compound  space group  system  functional  remark  cell volume per atom [Å³ per atom]  measured
zirconium diselenide  R-3m  -  r2SCAN+D3(BJ)-ATM  -  26.5  -
Zn3CdMg2S6  P3m1  -  PBEsol  -  17.0  -
Fr2NbSeI5  I4mm  -  PBEsol  -  40.5  -
Cd3Mg2SSe4  R3m  (0001) plane strained biaxially by +1.5%  PBEsol  -  27.0  -
In3Al2As5  I-4m2  -  PET-OMat-S (machine-learned potential)  -  27.0  -
chlorine monofluoride  P2_1/c  under an applied pressure of 3 GPa  rVV10  -  15.9  -
Mo2TiSe6  P3m1  (0001) plane strained biaxially by -0.5%  GFN1-xTB (tight binding)  doubtful: it relaxed to a cell whose proportions differ from the given one's by over 8%  19.7  -
Bi3Al3K2CsH3  R3  -  HSE06  -  28.0  -
Hg5CdS2Se4  P1  -  HSE06  -  28.1  -
Pd3Ba2  Immm  -  PBEsol  -  24.3  -
Ru3Mo  P6_3/mmc  -  r2SCAN+D3(BJ)-ATM  -  13.9  -
InAgZr  F-43m  -  HISS  -  22.4  -
AlWMo  I4mm  -  PBEsol  -  15.3  -
InNi2Pd  P4/mmm  -  MACE-MPA-0 (machine-learned potential)  -  14.3  -
wurtzite boron phosphide  -  +2% [11-20] uniaxial strain  PBEsol  -  11.7  unstrained BP (F-43m): volume = 11.68 Å³/atom (diffraction)
Al6TiHf  P-6m2  -  optB86b-vdW  -  16.4  -